Calculated properties

Calculations on orthorhombic AgIrRh$_{4}$Ni$_{2}$Al$_{8}$ (Imm2, orthorhombic) with PBEsol yield a DOS within ~0.4 eV of E$_{F}$ of 0.432 states/eV per atom.
With r2SCAN, we obtain for orthorhombic Au$_{12}$Bi$_{3}$Sb (gold bismuth antimonide) (Fmm2, orthorhombic) (at the lattice parameters of Au$_{12}$Sn$_{3}$Sb) a mean nearest-neighbour (NN) spacing of 2.846 Å and an average Bi-site bond length (12 nearest neighbors) of 3.035 Å.
Calculations on In2Ga2AlSb5 (C2221) with r2SCAN yield a calculated bandgap energy of 0.45 eV.
With r²SCAN+D3(BJ)-ATM, we obtain for Ti2AlRuN4 (P-6m2) a volume of 9.5 Å3/atom.
In the lab, LaSb (Fm-3m) shows a formation enthalpy of -261.1 kJ/mol, or -1.353 eV/atom (300 K, direct-reaction isoperibol calorimetry). With PET-OMat-S (machine-learned potential), we obtain for tetragonal lanthanum antimonide (P4/mmm, tetragonal) a formation enthalpy of -1.06 eV/atom.
Calculations on hexagonal SrNiPdGe (strontium nickel palladium germanide) (P$\bar{6}$m2, hexagonal) with SevenNet-0 (machine-learned potential) (remark: without LO-TO splitting) yield an ω$_{max}$(Γ) of 219 1/cm.
Calculations on orthorhombic Hf$_{2}$TiBi intermetallic (Cmcm, orthorhombic) with PBEsol yield a DOS within ~0.2 eV of E$_{F}$ of 1.078 states/eV per atom.
With EV93, we obtain for tetragonal Li$_{2}$TlGaSe$_{4}$ (lithium thallium gallium selenide) (I$\bar{4}$2m, tetragonal) an orientationally averaged effective hole mass (harmonic average) of 0.480 m0.